PbCd3SeTe3 (Pmm2, orthorhombic) | DFT-HSE06 | lattice constant a 4.710 Å | lattice constant b 9.253 Å | lattice constant c 6.704 Å | density 5.718 g/cm³ | mean distance to the nearest neighbour 2.796 Å | shortest distance from Se to its first shell of neighbours 2.691 Å
Co2Ag3Ru3 (Amm2, orthorhombic) | DFT (LDA) (remark: doubtful: it includes the strain energy of another functional's geometry) | formation energy 0.45 eV/atom
Co3Ag7 (C2/m, monoclinic) | MACE-MPA-0 (machine-learned potential) | volume 16.2 Å³/atom
Au2Pb (Fm-3m, cubic) | RPA@r2SCAN | formation energy 0.29 eV/atom; vs lab value: Au2Pb (Fd-3m): formation enthalpy = -9.3 kJ/mol (298 K, drop solution calorimetry in liquid lead)
Pb3Sn3S4Se2 (P3m1, trigonal) | DFT-r2SCAN (remark: doubtful: the cells may differ in a second way, such as a distortion that only some of them made, so their differences needn't come from the stated change) | calculated smallest direct gap 0.279 eV
wurtzite MgS (P63mc) | PBE0 | calculated smallest direct gap 5.222 eV
GeSn6C (Amm2, orthorhombic) | DFT-HSE06 (remark: doubtful: it includes the strain energy of another functional's geometry) | formation energy 0.47 eV/atom
YZnIn2 (P4/nmm, tetragonal) | DFT-PBEsol | density of states within about 0.2 eV of the Fermi level 0.421 states/eV per atom
Ga3AlPAs3 (P3m1, trigonal), +1% (10-10) biaxial strain | r2SCAN+D3(BJ) | mean electron effective mass 0.14 m_e
TiRhCu2 (I4/mmm, tetragonal), uniaxial strain ∥ [100]: -1.5% | DFT-PBEsol | density of states within about 0.2 eV of the Fermi level 0.403 states/eV per atom | mean Fermi velocity 3.908 10⁵ m/s | energy relative to the unstrained cell 1.154 meV/atom | uniaxial stress, positive in tension -1.800 GPa
MnTaMoIr (F-43m, cubic) | PET-OMat-S (machine-learned potential) | longitudinal speed of sound in a polycrystal 4.904 km/s | transverse speed of sound in a polycrystal 2.646 km/s | elastic Debye temperature 354.5 K
SnZnSe2, sheet | HSE06@PBE | calculated band gap 2.03 eV